Simulation summary

Y2AsS(10-14) surface [R-3m, no. 166] by r²SCAN+rVV10 → vacuum work function 2.8 eV
bismuth tellurochloride [P6_3mc, no. 186] by QSGW → calculated energy gap 2.2 eV [experiment: band gap = 0.77 eV (an absorption edge that doping may raise slightly, at 5 K, by infrared transmission, on thin flakes)]
silver zinc indium telluride (AgZn2InTe4) [I-42m, no. 121], (101) surface plane by DFT (r2SCAN) → surface energy γ 0.4 J/m2
palladium thallium hydride (Pd3TlH) [Pm-3m, no. 221], (111) surface plane by DFT (r2SCAN) → ΔE_H* (r2SCAN) -0.54 eV, ΔE_S* (r2SCAN) -0.621 eV, r²SCAN adsorption energy difference ΔE_H* − ΔE_S* 0.08 eV
gadolinium yttrium oxide (Gd3YO6) [R-3, no. 148], (21-34) surface plane by r²SCAN+rVV10 → surface energy γ 1.4 J/m2
La2GeS5 [P2_1/c, no. 14], neutral La vacancy defect by DFT (r2SCAN) → net magnetic moment of the vacancy supercell relative to the pristine supercell 1 μB
barium platinum antimonide (Ba3Pt4Sb4) [Immm, no. 71] by r²SCAN+rVV10 → magnetization M 0.0 μ_B/atom
hafnium niobium oxide (Hf15NbO32) [P1, no. 1] by DFT (r2SCAN) → formation energy per atom -3.6 eV per atom
strontium calcium germanide (SrCaGe) [Pnma, no. 62] by the study of doping limits (r²SCAN, against HSE06's band edges) → n-type dopability limit below the conduction-band minimum (CBM) -0.626 eV, VBM-referenced Fermi energy at the hole-doping limit -0.44 eV
m-lithium zirconate by DFT (r2SCAN) → density 4.20 g/cm^3, E_hull (compound itself excluded from the hull) -19 meV/atom, E_coh 5.84 eV per atom [experiment: density = 4150 kg/m³, or 4.15 g/cm³ (298 K, theoretical density)]
potassium silver telluride (KAgTe) [Pnma, no. 62] by r²SCAN+rVV10 → formation energy per atom -0.7 eV per atom
titanium tin oxide (Ti3SnO8) [P2, no. 3], (021) surface plane by DFT (r2SCAN) → surface energy γ 1.3 J/m2
Na2AuSb2 [C2/m] by r²SCAN+rVV10 → bulk elastic modulus 40 GPa
ScPtZn2 [Pmmn] by DFT (r2SCAN) → shear modulus 47 GPa, Young's modulus E 126 GPa
Ba2SiTe4(10-1) surface [P2_1/m, no. 11] by r²SCAN+rVV10 → surface energy γ 0.3 J/m2
Cu2SnSeS2 [Cmc2_1, no. 36] by HSE06+D3 → volume 20 Å3/atom
nickel silicide (Ni7Si3) [C2/m, no. 12], F at an interstitial site by DFT (r2SCAN) (remark: with the framework broken) → binding energy (BE) of one additional F atom -0.59 eV
rhodium thallium lead sulfide (Rh3TlPbS2) [R-3m, no. 166] by r²SCAN+rVV10 → volume 19 Å3/atom
hafnium zirconium cobalt arsenide (HfZrCoAs) [P2_1/m, no. 11], (10-1) surface plane by DFT (r2SCAN) → surface energy γ 1.6 J/m2
Dy3AsSe2 [Immm, no. 71] by r²SCAN+rVV10 → volume 24 Å3/atom
orthorhombic distrontium silicide(001) surface [Pnma, no. 62] by the study of adsorption in HSE06+D4 (starting from r²SCAN+rVV10's structures) (remark: at this coverage) → energy change on carbon adsorption using the HSE06 hybrid functional with Grimme's D4 dispersion 3.01 eV
lithium calcium iridium germanide (LiCaIr4Ge4) [P4/mmm, no. 123] by DFT (r2SCAN) → formation energy per atom -0.6 eV per atom
bismuth indium selenide (BiIn3Se2) [I4/mmm, no. 139], (110) surface plane by RPBE → vacuum work function 4.1 eV
Dy3Sb2Te [Immm] by RPBE → N adsorption energy (RPBE) 0.54 eV
praseodymium manganese copper antimonide (Pr2Mn3Cu9Sb7) [P-6, no. 174], (10-10) surface plane by RPBE → H adsorption energy (RPBE) -0.72 eV, S adsorption energy (RPBE) -2.21 eV, RPBE adsorption energy of H relative to that of S 1.49 eV
Sr3RhSn3 intermetallic [C2/m, no. 12], neutral Sn vacancy defect, Sn-rich conditions by DFT (r2SCAN) → energy of formation 1.8 eV
strontium platinum oxide (Sr2Pt3O8) [C2/m, no. 12] by DFT (r2SCAN) → weighted surface energy of the Wulff shape 1.13 J/m2, percentage of total facet area from the dominant form in the equilibrium morphology 25 %, ECS flatness 1.39, elongation of the equilibrium crystal shape 1.12, particle sphericity from the Wulff construction 0.91, formation energy ΔEf for a 5 nm crystallite -1.363 eV per atom
Fe4Co5 intermetallic [I4/mmm, no. 139], (110) surface plane by RPBE (remark: on (110), next to Co and Fe) → DFT-RPBE energy of side-by-side H2O dissociation products -0.76 eV
scandium zirconium nitride (Sc5ZrN6) [C2/m, no. 12] by DFT (r2SCAN) → volume 11 Å3/atom
yttrium bismuth oxide (Y2BiO2) [I4/mmm, no. 139] by r²SCAN, for its lowest face → surface energy 0.84 J/m2, work function Φ 3.57 eV
Heusler Pd2TiSn by DFT (r2SCAN) → formation energy per atom -0.6 eV per atom
PdGeSb [P21/c], (010) surface by RPBE → surface energy γ 0.6 J/m2